{"compound": "triclinic Ba3SrMo4O16", "space_group": "#1", "system": "V_O⁰ (site 16 of 16), 24-atom cell", "method": "GGA-PBE", "calculated widest gap near the Fermi level [eV]": 2.677, "calculated gap between filled and empty levels [eV]": 1.234}
{"compound": "YScAl4N6", "space_group": "Cm", "method": "MACE-MPA-0 (machine-learned potential)", "bulk modulus [GPa]": 192}
{"compound": "orthorhombic MnCoSi", "space_group": "#62", "method": "GGA-PBEsol", "lattice constant a [Å]": 5.612, "lattice constant b [Å]": 3.603, "lattice constant c [Å]": 6.783, "density [g/cm³]": 6.875, "mean distance to the nearest neighbour [Å]": 2.310, "shortest distance between two atoms [Å]": 2.231, "observed": "a = 5.819, b = 3.691, c = 6.853 Å (diffraction, on the paper's own axes)"}
{"compound": "tetragonal Rb4HCl3", "space_group": "#123", "system": "(110) facet, 9.7 Å film", "method": "GGA-PBEsol", "ionization energy [eV]": 3.87}
{"compound": "orthorhombic TaWMo2Se8", "space_group": "#25", "system": "V_Se⁰ (site 1 of 4), 24-atom cell", "method": "PBE+D3(BJ)", "mean outward shift of the defect site's first shell of neighbours [Å]": -0.029, "largest shift of a host atom [Å]": 0.043}
{"compound": "orthorhombic In2GaPAs2", "space_group": "#44", "system": "(100) facet, 6.3 Å film", "method": "GGA-PBE", "electron affinity [eV]": 4.46}
{"compound": "antifluorite Li2S", "system": "(110) facet, 10.1 Å film", "method": "BLYP", "electron affinity [eV]": 1.65}
{"compound": "tetragonal ordered Ga0.5Al0.5Sb", "space_group": "#115", "system": "(100) facet, 19.6 Å film", "method": "GGA-PBEsol", "surface energy [J/m²]": 0.61}
{"compound": "trigonal ordered In0.5Al0.5N", "space_group": "#156", "system": "Al_In⁰, 36-atom cell", "method": "r²SCAN", "mean outward shift of the defect site's first shell of neighbours [Å]": -0.203, "largest shift of a host atom [Å]": 0.230}
{"compound": "L12 AuCu3", "space_group": "#221", "system": "(111) facet, 8.6 Å film", "method": "GGA-PBEsol", "work function [eV]": 4.97}
{"compound": "B20 MnSi", "space_group": "P213", "system": "(001) surface, 4.5 Å film", "method": "GGA-PBEsol", "density of states within about 0.2 eV of the Fermi level [states/eV per atom]": 0.657, "spin polarisation near the Fermi level [%]": -21.14, "largest spin moment on one atom [μB]": 2.827}
{"compound": "monoclinic ordered PdGe0.5Si0.5", "space_group": "#4", "system": "(100) facet, 4.9 Å film", "method": "r²SCAN", "work function [eV]": 4.52}